Computed values

With PBEsol, we obtain for NaCl-type NTb (+0.8% uniaxial strain along [111]) (remark: doubtful) a DOS within ~0.2 eV of EF of 2.000 states/eV per atom and a near-EF spin polarization of -96.34 %.
Calculations on a 2D slab of PbSe with HSE06 yield an ionization energy of 4.87 eV.
Calculations on ordered SnS0.5Se0.5 (#166) with PBE yield a density of 5.483 g/cc, an avg. NN distance rNN of 2.957 angstrom, a cell parameter a of 4.211 angstrom, a unit cell dimension c of 20.61 angstrom and a ⟨dNN⟩ (Sn site, 6-fold coordination) of 2.977 angstrom.
With GLLB-SC, we obtain for elpasolite (AlF6K2Na) (+0.75% biaxial strain in the (111) plane) an electron band mass of 0.61 m0.
With PET-MAD-S 1.6 (machine-learned potential), we obtain for a 2D slab of ordered Ta0.75Nb0.25S2 (+2% biaxial strain in its plane) (remark: without LO-TO splitting) a maximum zone-center phonon frequency (no LO-TO splitting) of 363 cm^-1.
Calculations on CoNiSb6 (#12) (-1% biaxial strain in the (001) plane) with PBE yield a distance from antimony to the furthest atom in its first coordination sphere of 2.590 angstrom and a strain along the (001) plane normal of 0.739 %.
With PBEsol, we obtain for TiNb3C2N2 (R3m) a volume of 10.5 Å³/atom.
Calculations on B2Os2Th (#70) (+1.5% biaxial strain in the (010) plane) with PBEsol yield a lowest optical phonon frequency at Γ (imaginary shown as negative) of 60.82 cm^-1.
Calculations on CTa (#194) with PET-OMAD-S (machine-learned potential) yield a volume of 12.9 Å³/atom. Experimentally, CTa (Fm-3m) has a volume of 11.04 Å³/atom (diffraction).
With PBEsol, we obtain for cubic perovskite O3PbZr a computed band gap of 2.32 eV.
With MACE-MPA-0+D3(BJ) (machine-learned potential), we obtain for CdS4Se2Zn5 (#156) (-0.8% uniaxial strain along [1-100]) a volume of 21.4 Å³/atom.
With PBEsol, we obtain for Al4GeNi15 (#123) (+2.25% shear strain between [110] and [001]) an avg. NN distance rNN of 2.467 angstrom, a shortest bond length from Al to its first coordination sphere of 2.466 angstrom and a distance from aluminum to the furthest atom in its first coordination sphere of 2.518 angstrom.